First-principles data

RuPd2NiSi4 (Pm)
functional: optB88-vdW
mean density of states in a window of roughly ±0.4 eV centred on EF: 0.272 states/eV per atom

hexagonal Mg2Ni, +2.25% [11-20]/[1-100] shear strain
functional: GGA-PBEsol
mean density of states in a window of roughly ±0.4 eV centred on EF: 0.500 states/eV per atom
strain energy: 1.073 meV per atom
τ: 0.919 GPa

InAlWSe6 (P-31c)
functional: GGA-PBEsol
mean density of states in a window of roughly ±0.4 eV centred on EF: 0.472 states/eV per atom

PtNiGe2 (Pm), +2.4% biaxial strain parallel to (100)
functional: WC
mean density of states in a window of roughly ±0.4 eV centred on EF: 0.317 states/eV per atom

CrCoPt6 (P4mm), -1% biaxial strain parallel to (001)
functional: HSE
mean density of states in a window of roughly ±0.4 eV centred on EF: 0.599 states/eV per atom
max. atomic spin moment ms: 3.490 Bohr magnetons

Fe2AlB2 (Cmmm), spins parallel
functional: PBEsol+SOC
mean density of states in a window of roughly ±0.4 eV centred on EF: 0.495 states/eV per atom
max. atomic spin moment ms: 1.205 Bohr magnetons
maximum absolute m_orb over all atomic sites: 0.006 Bohr magnetons
expt.: Fe2AlB2 (Cmmm): ordered moment 1.19 μB (powder, for Fe, 2 K, saturation magnetization per Fe atom)

TaNbZr2Se6Te2 (P3m1), on the lattice of TaNbPt2Se6Te2
functional: rVV10
mean density of states in a window of roughly ±0.4 eV centred on EF: 0.451 states/eV per atom

CoCu4Sn7 (Cmm2)
functional: SG4
mean density of states in a window of roughly ±0.4 eV centred on EF: 0.510 states/eV per atom

Cu3AuTe2 (I4_132)
functional: WC
mean density of states in a window of roughly ±0.4 eV centred on EF: 0.241 states/eV per atom

Nb4O5 (P4_2/nmc), +2.4% equibiaxial strain in (100), other strain components zero
functional: MGGAC
mean density of states in a window of roughly ±0.4 eV centred on EF: 0.318 states/eV per atom

Hf3ZrS5Te3 (P3m1)
functional: HSE
mean density of states in a window of roughly ±0.4 eV centred on EF: 0.162 states/eV per atom

Ti4ZnRh (P4/nmm), ε_[110] = -0.75%, uniaxial
functional: r²SCAN
mean density of states in a window of roughly ±0.4 eV centred on EF: 0.641 states/eV per atom
strain energy: 0.545 meV per atom
uniaxial stress (tension positive): -1.143 GPa